Calculated properties

LaZnGa$_3$ (I$\bar{4}$m2) / r2SCAN / formation energy: -0.59 eV/atom
Ni$_8$Si (I4/mmm) / MN15-L / density of states within about 0.2 eV of the Fermi level: 1.037 states/eV per atom / spin polarisation near the Fermi level: -65.54 % / largest spin moment on one atom: 0.636 μB
ordered PbS$_{0.5}$Se$_{0.5}$ (R3m) / rVV10 / theoretical smallest direct gap: 1.058 eV; vs experiment: PbS0.5Se0.5 (alloy, Fm-3m): band gap = 0.33 eV (300 K)
Al$_2$GaP$_2$As (Imm2) / PET-OMat-S (machine-learned potential) / volume: 21.7 Å³/atom
AgHg2GaTe4 (I-4) / PBEsol / elastic constant C44: 22.16 GPa / Poisson's ratio (Hill average): 0.345 / longitudinal speed of sound in a polycrystal: 3.069 km/s / transverse speed of sound in a polycrystal: 1.492 km/s / elastic Debye temperature: 157.0 K
BaCaGeS4 (P2_1/m) / GW (G0W0 from r2SCAN) / theoretical band gap: 4.20 eV
Co$_3$Ag$_3$Sn$_2$ (P$\bar{4}$m2) / r2SCAN / net magnetic moment: 0.62 μB/atom
Cd$_2$FeHgTe$_4$ (Pmm2), +2.25% uniaxial strain parallel to [010] / HSE06 / volume: 34.1 Å³/atom
B20 PtAl / PBEsol / volume: 14.4 Å³/atom
Ag$_6$Si$_2$O$_7$ (silver pyrosilicate) (P2/c), +3% uniaxial strain parallel to [010] / HSE06 / theoretical smallest direct gap: 1.699 eV / median energy of the optical transitions: 7.299 eV
C$_8$H$_{28}$F$_6$N$_2$O$_4$V$_2$ (P$\bar{1}$), external pressure of 0.5 GPa / r2SCAN+rVV10 / largest spin moment on one atom: 1.034 μB
V2CoSn (Immm) / WC / density of states within about 0.2 eV of the Fermi level: 0.933 states/eV per atom / mean Fermi velocity: 2.821 10⁵ m/s
SrCd$_2$As$_2$ (P$\bar{3}$m1) / PBEsol / lowest optical phonon at the zone centre (negative if imaginary): 61.72 cm⁻¹
Li$_2$O (lithium oxide) (Pnma), -0.75% uniaxial strain parallel to [001] / PBEsol / volume: 7.6 Å³/atom; vs experiment: unstrained Li2O (Fm-3m): volume = 8.23 Å³/atom (diffraction)
Zn2In2GaGe (P1), -0.8% biaxial strain in the (001) plane / PBEsol / volume: 19.3 Å³/atom
Li$_6$MoO$_6$ (R$\bar{3}$) / WC / mean electron effective mass: 1.80 m_e